In experiments on TaLiO3 (R3c), the band gap is 4.5 eV (UV absorption edge). r2SCAN predicts that ferroelectric TaLiO<sub>3</sub> (R3c, no. 161) has a calculated band gap of 4.15 eV.
In experiments on bulk Si3N4 (amorphous), the band gap is 5.0 eV (stoichiometric). PBEsol predicts that the beta-Si<sub>3</sub>N<sub>4</sub> (0001) surface (P6<sub>3</sub>/m, no. 176) (7.3-Å-thick slab) has a calculated band gap of 1.92 eV.